First-principles data

| Formula | Symmetry | Case | Functional | Remark | Highest optical phonon frequency at Γ [1/cm] | lab value |
|---|---|---|---|---|---|---|
| cubic TiS2 | Fd-3m | +4.5% shear strain between [110] and [001] | PET-OMat-S (machine-learned potential) | without LO-TO splitting | 366 | - |
| HfZr2TiO8 | Imm2 | - | r2SCAN | without LO-TO splitting | 796 | - |
| Ca4AsSbO | I4mm | (100) plane strained biaxially by +1.6%, remaining dimensions unchanged | r2SCAN | without LO-TO splitting | 371 | - |
| InB3Sb2As2 | Amm2 | ε_biax = -4.5% in the (001) plane | MACE-MPA-0 (machine-learned potential) | without LO-TO splitting | 487 | - |
| Ga4Al2Sb3P3 | P3m1 | - | PBEsol | without LO-TO splitting | 423 | - |
| WCu4Al3 | P4/mmm | - | PET-OMat-S (machine-learned potential) | without LO-TO splitting | 282 | - |
| Mg2CdZn2O5 | I-4m2 | - | MACE-MPA-0 (machine-learned potential) | without LO-TO splitting | 553 | - |
| ScSn | Cmcm | - | r2SCAN | without LO-TO splitting | 228 | - |
| Y2RuNiZn | Imm2 | ε_biax = -2% in the (001) plane | r2SCAN | without LO-TO splitting | 210 | - |
| FeGa2Te4 | P-42m | [001] axis strained by -3.6%, remaining dimensions unchanged | PET-OMat-S (machine-learned potential) | not the ground state; without LO-TO splitting | 222 | - |
| MoW3O12 | Pm | ε_biax = +1.6% in the (001) plane | r2SCAN | without LO-TO splitting | 1028 | - |
| Ag2AlGaSe2Te2 | C2 | - | r2SCAN | without LO-TO splitting | 339 | - |
| IrPS | Pmn2_1 | - | r2SCAN | without LO-TO splitting | 502 | - |
| cotunnite-type BaH2 | - | - | r2SCAN | without LO-TO splitting | 982 | - |
| IrSbP | P2_1/c | ε_biax = -3% in the (001) plane | PBEsol | without LO-TO splitting | 497 | - |
| MgIn2SnAs4 | I-42m | ε_biax = +0.5% in the (001) plane | PBEsol | without LO-TO splitting | 283 | - |
| RbLiSnCl6 | P312 | external pressure of 3 GPa | PBEsol | without LO-TO splitting | 346 | - |
| Cu3Au-type Mn3Ge | - | uniaxial [001] strain of +1.2% | CHGNet 0.3.0 (machine-learned potential) | without LO-TO splitting | 170 | - |
| PtAsO2F6 | Cmmm | - | r2SCAN+D3(BJ) | without LO-TO splitting | 1051 | - |
| KAuSe2 | P4/mbm | ε_biax = -3% in the (100) plane | HSE06 | without LO-TO splitting | 241 | unstrained KAuSe2 (P4/mbm): highest zone-centre phonon 231 cm⁻¹ (far-infrared absorption) |
| Zn3S2Te | I-4m2 | - | LDA | without LO-TO splitting | 320 | - |
| Pt2CuZn | I4/mmm | - | PET-OMAD-S (machine-learned potential) | without LO-TO splitting | 219 | - |
| Na3Sr3AsSb2 | P-62m | - | r2SCAN | without LO-TO splitting | 202 | - |
| TeSe3O | P1 | ε_biax = -1% in the (010) plane | r2SCAN | without LO-TO splitting | 678 | - |